With r2SCAN meta-GGA, we obtain for Ac2SH4 (R-3m) a cell volume per atom of 16.6 A^3/atom.
Calculations on tetragonal Co3Sc2Zr (P4/mmm, tetragonal) with DFT-LDA (remark: doubtful) yield a cell volume per atom of 14.4 A^3/atom.
With DFT-LDA, we obtain for monoclinic CdKLiS2 (C2/m, monoclinic) a cell volume per atom of 23.1 A^3/atom.
Calculations on monoclinic BiGa2O5 (C2/c, monoclinic) with r2SCAN meta-GGA yield a cell volume per atom of 11.9 A^3/atom.
With r2SCAN meta-GGA, we obtain for tetragonal BaBiFMg (P4/nmm, tetragonal) a cell volume per atom of 26.8 A^3/atom.
With SCAN, we obtain for hexagonal WSi2 (P6222) (+1% uniaxial strain along [0001]) a cell volume per atom of 13.2 A^3/atom. In the lab, unstrained WSi2 (I4/mmm) shows a volume of 13.48 Å³/atom (diffraction).
Calculations on tetragonal OSc2Y2 (P4/mmm, tetragonal) (under 2 GPa) with r2SCAN meta-GGA yield a cell volume per atom of 21.3 A^3/atom.
With DFT (PBEsol), we obtain for rhombohedral As7Ga6Sc (R3m, rhombohedral) a cell volume per atom of 23.4 A^3/atom.
Calculations on tetragonal IrPd8 (I4/mmm, tetragonal) with DFT (PBEsol) yield a cell volume per atom of 14.5 A^3/atom.
With rev-vdW-DF2, we obtain for HfTaSe4 (C2/m) a cell volume per atom of 23.1 A^3/atom.
With r2SCAN meta-GGA, we obtain for CuAgSbO3 (Pc) (at 2.5 GPa) a cell volume per atom of 13.0 A^3/atom.
With DFT (PBEsol), we obtain for ScAgSe2 (C2/m) a cell volume per atom of 22.4 A^3/atom.